Task: estimate the HSE06+D3 result for C₆H₁₄Fe₂N₄O₄S₂ [P-1, triclinic].
Answer: lattice constant a 5.075 Å, b 7.746 Å, c-axis lattice parameter 9.300 Å, mass density 1.825 g/cm³ and nearest-neighbor distance averaged over all atoms 1.188 Å
In experiments on it, a = 5.002, b = 7.956, c = 9.471 Å (single crystal, single-crystal X-ray diffraction, on the paper's own axes).

Q: What does HSE06+D3 give for Ca2Al2Se5 [P-3m1]?
A: The lattice constant a is 4.006 Å, the c-axis lattice parameter is 16.83 Å, the mass density is 3.755 g/cm³ and the nearest-neighbor distance averaged over all atoms is 2.526 Å.

Q: What does r²SCAN give for La4SbP2Se [P2/m]?
A: The lattice constant a is 7.562 Å, the b is 4.372 Å, the c-axis lattice parameter is 7.645 Å, the mass density is 5.695 g/cm³, the nearest-neighbor distance averaged over all atoms is 3.057 Å and the β (conventional cell) is 109.3 deg.

Q: What does HSE06 give for CaPb₃Ge₂O₈ [C2, monoclinic] (uniaxially strained by -1% along [010])?
A: The lattice constant a is 6.980 Å, the b is 9.745 Å, the c-axis lattice parameter is 6.977 Å, the mass density is 7.205 g/cm³, the nearest-neighbor distance averaged over all atoms is 1.931 Å and the distance from calcium to the closest atom in its first coordination shell is 2.371 Å.

Q: What does r²SCAN give for HfTi4MoSi4 [P4/m]?
A: The lattice constant a is 6.707 Å, the c-axis lattice parameter is 3.412 Å, the mass density is 6.255 g/cm³, the nearest-neighbor distance averaged over all atoms is 2.507 Å, the distance from titanium to the closest atom in its first coordination shell is 2.564 Å and the maximum distance from Ti to its first-shell neighbors is 2.690 Å.

Task: estimate the HSE06+D3 result for dimorphite (As₄S₃) [Pnma, orthorhombic] (under 1.5 GPa pressure).
Answer: lattice constant a 8.923 Å, b 7.679 Å, c-axis lattice parameter 10.05 Å, mass density 3.819 g/cm³, nearest-neighbor distance averaged over all atoms 2.212 Å and distance from sulfur to the closest atom in its first coordination shell 2.208 Å
Experiment gives As4S3 (Pnma) a = 9.12, b = 7.99, c = 10.1 Å (diffraction, on the paper's own axes). Experiment gives As4S3 (α-dimorphite, Pnma) at ambient pressure a density of 3.57 g/cm³ (X-ray density, X-ray diffraction).

Q: What does r²SCAN give for NiAgCu₅ [R3m, rhombohedral] (+2% (0001) biaxial strain)?
A: The lattice constant a is 2.651 Å, the c-axis lattice parameter is 43.15 Å, the mass density is 9.190 g/cm³, the nearest-neighbor distance averaged over all atoms is 2.516 Å, the distance from nickel to the closest atom in its first coordination shell is 2.465 Å and the maximum distance from Ni to its first-shell neighbors is 2.698 Å.

Q: What does r²SCAN give for Y3Cu2Pd2Ga4 [Cm]?
A: The lattice constant a is 15.72 Å, the b is 4.146 Å, the c-axis lattice parameter is 6.878 Å, the mass density is 7.259 g/cm³, the nearest-neighbor distance averaged over all atoms is 2.658 Å and the β (conventional cell) is 115.3 deg.

Q: What does r²SCAN give for HfSnS₂Te₂ [Imma, orthorhombic] (-2.4% (001) biaxial strain)?
A: The lattice constant a is 7.660 Å, the b is 7.885 Å, the c-axis lattice parameter is 10.89 Å, the mass density is 6.226 g/cm³, the nearest-neighbor distance averaged over all atoms is 2.659 Å and the distance from tellurium to the closest atom in its first coordination shell is 2.874 Å.

Q: What does r²SCAN give for Hf2NiAl3 [R-3m]?
A: The lattice constant a is 5.215 Å, the c-axis lattice parameter is 12.30 Å, the mass density is 8.542 g/cm³ and the nearest-neighbor distance averaged over all atoms is 2.680 Å.

Q: What does rVV10 give for HfTaS₂Se₂ [P-3m1, trigonal]?
A: The lattice constant a is 3.600 Å, the c-axis lattice parameter is 12.15 Å, the mass density is 7.082 g/cm³ and the nearest-neighbor distance averaged over all atoms is 2.601 Å.

Task: estimate the HSE06 result for chalcopyrite CdGeP₂ [I-42d, tetragonal] (+0.8% (110) biaxial strain).
Answer: lattice constant a 5.770 Å, c-axis lattice parameter 10.92 Å, mass density 4.512 g/cm³, nearest-neighbor distance averaged over all atoms 2.397 Å, distance from germanium to the closest atom in its first coordination shell 2.339 Å and maximum distance from Ge to its first-shell neighbors 2.345 Å
Measurements on unstrained CdGeP2 (chalcopyrite, I-42d) find a = 5.741, c = 10.775 Å (298 K) and a density of 4.48 g/cm³.

Task: estimate the r²SCAN result for Ga₂Al₄N₃As₃ [P3m1, trigonal].
Answer: lattice constant a 3.562 Å, c-axis lattice parameter 17.71 Å, mass density 4.388 g/cm³ and nearest-neighbor distance averaged over all atoms 2.079 Å

Q: What does HSE06 give for ordered PbS₀.₅Te₀.₅ [P-1, triclinic]?
A: The lattice constant a is 4.401 Å, the b is 7.603 Å, the c-axis lattice parameter is 7.675 Å, the mass density is 7.860 g/cm³ and the nearest-neighbor distance averaged over all atoms is 3.051 Å.

Task: estimate the r²SCAN result for Nb₅WCo₄ [P4/mmm, tetragonal] (uniaxially strained by +0.75% along [001]).
Answer: lattice constant a 3.195 Å, c-axis lattice parameter 14.36 Å, mass density 10.02 g/cm³, nearest-neighbor distance averaged over all atoms 2.663 Å, distance from tungsten to the closest atom in its first coordination shell 2.758 Å and maximum distance from W to its first-shell neighbors 3.195 Å

Q: What does PBEsol give for ordered AgInS₁.₅Te₀.₅ [C2, monoclinic]?
A: The lattice constant a is 13.04 Å, the b is 5.906 Å, the c-axis lattice parameter is 5.999 Å, the mass density is 5.373 g/cm³, the nearest-neighbor distance averaged over all atoms is 2.528 Å and the β (conventional cell) is 116.5 deg.

Task: estimate the r²SCAN result for Ti3Cu2Al [P4/mmm].
Answer: lattice constant a 2.816 Å, c-axis lattice parameter 11.14 Å, mass density 5.598 g/cm³ and nearest-neighbor distance averaged over all atoms 2.699 Å

Q: What does r2SCAN+D3(BJ) give for PtNb2Se6 [C2/m] (-1.6% biaxial strain in the (010) plane)?
A: The lattice constant a is 12.34 Å, the b is 3.399 Å, the c-axis lattice parameter is 10.26 Å, the mass density is 7.374 g/cm³, the nearest-neighbor distance averaged over all atoms is 2.518 Å and the distance from selenium to the closest atom in its first coordination shell is 2.439 Å.

Q: What does PBEsol give for La₂Mn₃ZnGe₄ [P-4m2, tetragonal]?
A: The lattice constant a is 4.080 Å, the c-axis lattice parameter is 10.81 Å, the mass density is 7.367 g/cm³ and the nearest-neighbor distance averaged over all atoms is 2.602 Å.

Q: What does r²SCAN give for In₂AlN₂As [P3m1, trigonal] (+2% (0001) biaxial strain)?
A: The lattice constant a is 3.720 Å, the c-axis lattice parameter is 18.00 Å, the mass density is 5.535 g/cm³, the nearest-neighbor distance averaged over all atoms is 2.126 Å, the distance from arsenic to the closest atom in its first coordination shell is 2.363 Å and the maximum distance from As to its first-shell neighbors is 2.675 Å.

Task: estimate the r²SCAN result for ordered Hf₀.₅Zr₀.₅VN₂ [R3m, rhombohedral].
Answer: lattice constant a 3.117 Å, c-axis lattice parameter 29.41 Å, mass density 8.609 g/cm³ and nearest-neighbor distance averaged over all atoms 2.145 Å

Task: estimate the r2SCAN+D3(BJ) result for alpha-tetrathiafulvalene (C₆H₄S₄) (under 1 GPa pressure).
Answer: lattice constant a 7.148 Å, b 3.780 Å, c-axis lattice parameter 13.41 Å, mass density 1.908 g/cm³, nearest-neighbor distance averaged over all atoms 1.306 Å and distance from carbon to the closest atom in its first coordination shell 1.079 Å
Measurements on C6H4S4 (P21/c) find a = 7.364, b = 4.023, c = 13.922 Å (295 K, X-ray diffraction, on the paper's own axes).

Q: What does HSE06 give for FrLiHgSe₂ [I-4m2, tetragonal]?
A: The lattice constant a is 4.435 Å, the c-axis lattice parameter is 15.07 Å, the mass density is 6.592 g/cm³ and the nearest-neighbor distance averaged over all atoms is 2.925 Å.

Task: estimate the r²SCAN result for HfZr₅C₆ [C2/m, monoclinic] (+0.75% (100) biaxial strain).
Answer: lattice constant a 17.22 Å, b 3.349 Å, c-axis lattice parameter 5.799 Å, mass density 7.453 g/cm³, nearest-neighbor distance averaged over all atoms 2.352 Å and distance from carbon to the closest atom in its first coordination shell 2.342 Å